hexagonal PdTaGe (No. 187); DFT (PBEsol); formation energy -0.37 eV per atom
tetragonal NbCs2F4 (No. 139); r2SCAN meta-GGA; formation energy -2.50 eV per atom
cubic GaCoRuHf (No. 216); r2SCAN meta-GGA; formation energy -0.55 eV per atom
tetragonal AlCu2Co2 (No. 139); HSE06 hybrid DFT (remark: doubtful); formation energy -0.12 eV per atom
monoclinic ZnPbBr2I2 (No. 12); r2SCAN+D3(BJ); formation energy -1.01 eV per atom
monoclinic Sn5GeSi2C2 (No. 8); LAK (remark: doubtful: it includes the strain energy of another functional's geometry); formation energy 0.57 eV per atom
trigonal In2LaGe2 (No. 164); MACE-MPA-0 (machine-learned potential); formation energy -0.38 eV per atom
orthorhombic TeO2 (tellurium(IV) oxide) (No. 26); DFT (PBEsol) (remark: doubtful: it includes the strain energy of another functional's geometry); formation energy -0.82 eV per atom [measured: TeO2 (P41212): formation enthalpy -322.7 kJ/mol]
tetragonal AgCsBr2 (No. 129); mBEEF; formation energy -1.32 eV per atom
Ti2V3Fe (R-3m); HSE06 hybrid DFT; formation energy 0.04 eV per atom
monoclinic Sr3N2 (tristrontium dinitride) (No. 12); DFT-LDA (remark: doubtful: it includes the strain energy of another functional's geometry); formation energy -0.77 eV per atom [measured: Sr3N2 (phase not stated): formation enthalpy -393 kJ/mol (298 K)]
Ta8Co3Si (P422); HSE06 hybrid DFT; formation energy -0.21 eV per atom
tetragonal ordered Mg0.2Cd0.8S (No. 119); PET-OMAD-S (machine-learned potential); formation energy -0.79 eV per atom
tetragonal Ag2Na2Br3I (No. 123); r2SCAN+SOC; formation energy -1.13 eV per atom
rhombohedral AuYO2 (No. 166); RPA@r2SCAN; formation energy -2.44 eV per atom
tetragonal CdCa4Ba (No. 123); HSE06 hybrid DFT; formation energy -0.08 eV per atom